Computed values

CdBe2SeS2 (Cc) by HSE06 -> electron effective mass m* 0.41 m_e
double perovskite MgLa2RhO6 by r2SCAN -> volume per atom 12.3 Å^3/atom [experimental value: volume = 12.37 Å³/atom (diffraction)]
monoclinic In3Ga3STe5 (Cm), 2D sheet, number of layers: 2 by r2SCAN+D4 -> calculated lowest direct bandgap 1.295 eV
beta-indium monoselenide, niobium at the indium position (Nb_In), on 1 of 16 sublattice sites by PBEsol+DMFT -> maximum PM-phase persistent d-shell moment 1.765 μ_B, largest instantaneous d-shell moment m_inst 2.238 μ_B
beta-PdCu by r2SCAN+SOC -> density of states within about 0.4 eV of the Fermi energy 1.036 states/eV per atom
BaYPt2P2 (P-3m1), (11-20) surface, 8.2 Å film by MACE-MPA-0 (machine-learned potential) -> surface energy per unit area 1.01 J/m2
orthorhombic Ag2SnTiS4(110) slab (Pmn2_1), 10.5-Å-thick slab by HISS -> calculated E_gap 2.51 eV
TaW3S2Se6 (P-6m2), As substituting for Se (site 1 of 3), 1 in 18 by r2SCAN (remark: doubtful: it includes the strain energy of another functional's geometry) -> ΔE_sub 1.74 eV
tetragonal MgBeSi2P4 (I-4), gallium at the silicon position (Ga_Si) (site 1 of 2), on 1 of 10 sublattice sites by r2SCAN (remark: doubtful: the cells may be in different spin or electronic states, so their differences needn't come from the stated change) -> calculated largest Eg near the Fermi energy 1.548 eV
YPdTl (P31m), neutral Y-on-Pd antisite (next to 3 Tl and 6 Y), 27-atom cell by r2SCAN -> average outward displacement of the defect's nearest neighbors 0.160 Å, largest host-atom relaxation distance 0.424 Å
trigonal NiAgCu4(11-20) slab (P-3m1), 7.8-Å-thick slab by HSE06 -> net magnetization 0.14 Bohr magnetons per atom
tetragonal LaPdAuGe2 (P4/nmm) by PET-MAD-S 1.6 (machine-learned potential) -> volume per atom 20.1 Å^3/atom
monoclinic Sr2Bi2O2Se3(010) slab (C2/m), 8.1-Å-thick slab by r2SCAN -> surface energy per unit area 0.56 J/m2
Ba2LaRuO6 (R-3) by HSE06 (remark: not the ground state) -> lattice constant a 6.061 Å, lattice parameter c 14.64 Å
rhombohedral MnFe (R-3m) by MS1 (remark: doubtful: the cells may be in different spin or electronic states, so their differences needn't come from the stated change) -> density of states within about 0.2 eV of the Fermi energy 0.729 states/eV per atom, spin polarisation near the Fermi level -5.71 %, max. atomic spin moment ms 1.054 μ_B
YSc2Al3N6 (P-3m1) by PBE0 -> calculated largest Eg near the Fermi energy 1.631 eV, calculated HOMO-LUMO gap 1.631 eV
In5Ga3As8 (P3m1), neutral As vacancy (next to 4 In), 32-atom cell by PBEsol (remark: doubtful) -> cell spin magnetic moment 0.300 μ_B, max. atomic spin moment ms 0.021 μ_B
Sc2Ni12P7 (P-6), neutral P vacancy (3-fold site), 42-atom cell by r2SCAN-L -> density of states within about 0.4 eV of the Fermi energy 0.572 states/eV per atom
orthorhombic Hg2STe (Fdd2) by optPBE-vdW -> volume per atom 32.1 Å^3/atom
CoPt3 (Pm-3m), Au substituting for Pt, 1 in 24 by HSE06 -> ΔE_sub 0.60 eV
rhombohedral BaAg2Al(10-10) slab (R-3m), 7.9-Å-thick slab by r2SCAN -> density of states within about 0.2 eV of the Fermi energy 0.604 states/eV per atom
tetragonal ZrMnGa5 (P4/mmm), lead at the gallium position (Pb_Ga) (12-fold site), on 1 of 20 sublattice sites by PBEsol (remark: doubtful) -> cell spin magnetic moment 2.914 μ_B
tetragonal Sc2ZrZn (P4/mmm) by r2SCAN -> density of states within about 0.4 eV of the Fermi energy 0.968 states/eV per atom
Cu3SbSe4 (P-43m), P substituting for Se, 1 in 16 by vdW-DF3-opt1 -> density of states within about 0.4 eV of the Fermi energy 0.459 states/eV per atom